First-principles data

Ba$_{2}$Cu$_{3}$O$_{4}$Br$_{2}$ (space group C2/m)
functional: r²SCAN+rVV10
density: 4.70 g/cm³
energy above competing phases: 41 meV/atom
cohesive energy: 4.49 eV/atom

NiSi$_{3}$P$_{4}$ (space group P$\bar{4}$3m)
functional: r2SCAN
volume: 17 Å³/atom
experiment: NiSi3P4 (I-42m): volume 17.22 Å³/atom (diffraction)

LaMgSb (space group I4/mmm)
functional: r2SCAN
volume: 28 Å³/atom

Os2CoGe (space group I4/mcm)
functional: r2SCAN
formation energy: 0.3 eV/atom

Y$_{2}$Pt$_{3}$Si (space group Cmce)
functional: r2SCAN
net magnetic moment: 0.0 μB/atom

RhSi$_{3}$P$_{3}$ (space group Cm)
functional: r2SCAN
net magnetic moment: 0.0 μB/atom

AlVO$_{4}$ (space group Pnnm)
functional: r2SCAN
volume: 18 Å³/atom

anti-PbO-type CoSe
functional: r2SCAN
largest atomic moment: 1.66 μB
magnetisation: 0.00 T
lead of parallel spins over the best other order: -58 meV per magnetic atom

Rb$_{2}$NbBr$_{6}$Cl (space group Fd$\bar{3}$m)
functional: r2SCAN
volume: 37 Å³/atom

3R-MoSe$_{2}$
functional: DD-r²SCANH with spin-orbit coupling
calculated band gap: 1.4 eV
experiment: MoSe2 (R3m): optical gap 1.54 eV (nanostructure, 1 layer, photoluminescence)

Li2MgPd3In2 (space group Pmmm), no spin
functional: r²SCAN+rVV10
volume: 16 Å³/atom

Cs$_{3}$Mo$_{2}$Br$_{9}$ (space group R3m)
functional: r²SCAN+U
largest atomic moment: 2.25 μB
magnetisation: 0.00 T
lead of parallel spins over the best other order: -25 meV per magnetic atom